Formula, Symmetry, Case, Functional, Remark, Result, lab value
orthorhombic NdFeO3, -, -, revTPSS, in its own antiferromagnetic order; 4f moments left out, magnetic moment 0.00 μB/atom, -
SrFe2As2, I4/mmm, -, PBE+U, the highest of several in any direction, LO phonon frequency at Γ 244 1/cm, -
Pb7O4(BO3)Br3, C2/c, -, B3LYP, it relaxed far from the starting structure, calculated Eg 3.56 eV, -
B2 TiCo, Pm-3m, -, PBE0, -, bulk elastic modulus 150 GPa, bulk modulus = 154 GPa
MgTa2O6, P42/mnm, -, B3LYP, -, formation enthalpy -3.18 eV atom⁻¹, -
CdI2-type CoBr2, -, -, PBE+U, -, unit-cell parameter a 3.804 Å; unit cell dimension c 7.127 Å, a = 3.728 Å (CdI2 type)
rock-salt PdH, -, -, B3LYP, -, bulk elastic modulus 159 GPa, "bulk modulus = 130 GPa (298 K, DAC XRD compression)"
wulfenite (PbMoO4), I4_1/a, -, rVV10, without LO-TO splitting, maximum zone-center phonon frequency (no LO-TO splitting) 836 1/cm, "highest zone-centre phonon = 866 cm⁻¹ (powder, Raman)"
matlockite-type PbBrF, -, -, SCAN, -, calculated Eg 2.84 eV, -
RbAuCl4, C2/c, -, RPBE, -, volume 38.3 Å³ per atom, volume = 29.33 Å³/atom (diffraction)
ScCu2, I4/mmm, -, vdW-DF-cx, -, unit-cell parameter a 3.266 Å; unit cell dimension c 8.254 Å, -
Ti2GeC MAX phase, P6_3/mmc, -, r2SCANh, -, Debye temperature 634 K, "Debye temperature = 625 K (211 MAX phase, calorimetric)"
fcc Ir, Fm-3m, -, MS2, -, orientation-averaged shear modulus G 253 GPa; E (polycrystalline average) 627 GPa; Poisson coefficient ν in the isotropic approximation 0.240; stiffness matrix element C11 669 GPa; stiffness matrix element C12 267 GPa; stiffness matrix element C13 267 GPa, "shear modulus = 214 GPa, Young's modulus = 528 GPa (fcc, 293 K), Poisson's ratio = 0.26, C11 = 580 GPa (single crystal, 300 K), C12 = 242 GPa (single crystal, 300 K)"
jeppeite (K2Ti6O13), C2/m, at the r²SCAN equilibrium geometry, HISS, -, calculated Eg 5.24 eV, band gap = 3.5 eV (powder)
LiV3O8, P2_1/m, -, RPBE, -, unit-cell parameter a 7.219 Å; length of lattice vector b 3.592 Å; unit cell dimension c 12.054 Å; unit cell parameter beta 104.80 degrees, -
LuCo3, R-3m, -, HSE06+D3, -, magnetic moment 1.11 μB/atom, -
B19 TiPd, -, -, B3LYP, -, volume 16.1 Å³ per atom, TiPd (Pm-3m): volume = 16.08 Å³/atom (diffraction)
PbCl2-type ThS2, -, -, "PET-MAD (a learned potential that was trained on r2SCAN), at its own relaxed structure and not DFT's", -, formation enthalpy -2.34 eV atom⁻¹, "formation enthalpy = -626.3 kJ/mol, or -2.164 eV/atom (298 K)"
LuNiSi3, Cmmm, -, PBE0, -, formation enthalpy -0.69 eV atom⁻¹, -
Li3Al2, R-3m, -, vdW-DF3-opt2, -, formation enthalpy -0.21 eV atom⁻¹, -
fluorite-type SrF2, -, -, revTPSS, without LO-TO splitting, maximum zone-center phonon frequency (no LO-TO splitting) 277 1/cm, "highest zone-centre phonon = 383 cm⁻¹ (fluorite, 300 K)"
EuB6, Pm-3m, -, vdW-DF2, -, volume 10.5 Å³ per atom, volume = 10.51 Å³/atom (diffraction)
Nd3Ni13B2, P6/mmm, -, PBE, -, vL 5.33 km s⁻¹; transverse sound velocity vt 2.87 km s⁻¹; Debye temperature 401 K, Debye temperature = 285.9 K (calorimetric)
perovskite SmScO3, -, -, PBE0, 4f levels left out, calculated lowest direct bandgap 7.02 eV, "SmScO3 (Pnma): band gap = 5.55 eV (film, ellipsometry)"
Sr2SnS3F2, Pnma, -, PBE, -, volume 21.6 Å³ per atom, volume = 20.79 Å³/atom (diffraction)
ReO3-type ScF3, -, -, HSEsol, -, bulk elastic modulus 103 GPa, "bulk modulus = 61 GPa (290 K, neutron powder diffraction)"
tetragonal CsAuI3 perovskite, I4/mmm, -, B3LYP, -, calculated Eg 1.97 eV, "optical gap = 1.31 eV (distorted perovskite, optical reflectivity)"
GdPd, Cmcm, -, B3LYP, -, spin magnetic moment μS on the gadolinium atom 7.08 Bohr magnetons, -
tiemannite (HgSe), -, -, LAK, -, volume 31.4 Å³ per atom, volume = 28.07 Å³/atom (diffraction)
orthorhombic CaH2, -, -, BEEF-vdW, -, calculated lowest direct bandgap 3.99 eV, -
rock-salt EuS, -, -, PBEsol, -, bulk elastic modulus 60 GPa, bulk modulus = 60 GPa
eulytite (Bi4Si3O12), -, -, r²SCAN, -, orientation-averaged shear modulus G 56.0 GPa; E (polycrystalline average) 131 GPa; Poisson coefficient ν in the isotropic approximation 0.170; stiffness matrix element C11 145 GPa; stiffness matrix element C12 26.4 GPa; stiffness matrix element C13 26.4 GPa, -